Simulation summary

PBEsol run on MoNb2P5Ta2 in P-6m2, P-6m2 site ordering, fraction of unlike pairs = 13% finished: average DOS within approximately ±0.4 eV of the Fermi level = 0.303 states/eV per atom
HSE06 run on cubic Hf3N4 in I-43d, -1.2% [111] uniaxial strain finished: volume per atom = 11 Å^3/atom [experimental value: unstrained Hf3N4 (I-43d): volume = 10.75 Å³/atom (diffraction)]